Calculated properties

DFT (r2SCAN) predicts that WPd₂ in Immm, #71 has a bulk modulus B_0 of 262 GPa.

DFT (r2SCAN) gives La₂YCu₂O₄Se₂ in I4/mmm, #139 a bulk modulus B_0 of 61 GPa.

DFT (r2SCAN) gives corundum-type vanadium(III) oxide in R3̄c, #167 a bulk modulus B_0 of 201 GPa. Experimentally, it has a bulk modulus of 175 GPa (karelianite, isothermal, high-pressure XRD).

DFT (r2SCAN) gives bismuth oxytelluride (Bi₂O₂Te) in I4/mmm, #139 a bulk modulus B_0 of 80 GPa.

r2SCAN+U gives Ag₄Co₃IrO₈ in R3̄m, #166 a bulk modulus B_0 of 179 GPa.

DFT (r2SCAN) predicts that LuAP (LuAlO₃) in P6₃cm, #185 has a bulk modulus B_0 of 192 GPa.

r2SCAN+D3 gives CdSiTe₃ in P3̄1m, #162 a bulk modulus B_0 of 30 GPa.

r2SCAN+rVV10 predicts that rhombohedral Bi2Te3 in R-3m has a bulk modulus B_0 of 29 GPa. When it is measured, the bulk modulus is 32.5 GPa (alpha, rhombohedral tetradymite).

r2SCAN+rVV10 predicts that W₂Ir₃B₅ in Imm2, #44 has a bulk modulus B_0 of 331 GPa.

DFT (r2SCAN) predicts that Pd₅CuZn₃ in P3̄1m, #162 has a bulk modulus B_0 of 165 GPa.

r2SCAN+D4 predicts that GaGeSe in R3̄m, #166 has a bulk modulus B_0 of 36 GPa.

DFT (r2SCAN) predicts that CaAg₅ in P6/mmm, #191 has a bulk modulus B_0 of 77 GPa.

r2SCAN+rVV10 predicts that Cu₃In in P6₃/mmc, #194 has a bulk modulus B_0 of 132 GPa.

r2SCAN+rVV10 gives ordered Mg₀.₅Zn₀.₅GeP₂ in I4̄, #82 a bulk modulus B_0 of 79 GPa.

r2SCAN+rVV10 predicts that CsLaS₂ in R3̄m, #166 has a bulk modulus B_0 of 42 GPa.

DFT (r2SCAN) predicts that BeSiP₂ in Pca2₁, #29 has a bulk modulus B_0 of 99 GPa.

DFT (r2SCAN) gives LiBiS₂ in I4₁/amd, #141 a bulk modulus B_0 of 53 GPa.

r2SCAN+rVV10 predicts that Li₆Cd₅SnSb₄ in I4̄, #82 has a bulk modulus B_0 of 39 GPa.

DFT (r2SCAN) predicts that Mg₂InSbN₄ in I4̄2m, #121 has a bulk modulus B_0 of 133 GPa.

DFT (r2SCAN) gives Hf2BAs in P63/mmc a bulk modulus B_0 of 152 GPa.

DFT (r2SCAN) predicts that delta-tungsten mononitride has a bulk modulus B_0 of 402 GPa. Experiment gives it a bulk modulus of 342 GPa (powder, hydrostatic volume compression).

DFT (r2SCAN) predicts that Mg4ScO5 in R-3m has a bulk modulus B_0 of 169 GPa.

DFT (r2SCAN) predicts that ScIrSeS2 in Pnma has a bulk modulus B_0 of 109 GPa.

r2SCAN+rVV10 predicts that ordered NiW₀.₅Mo₀.₅Se₂Cl₂ in P6̄m2, #187 has a bulk modulus B_0 of 41 GPa.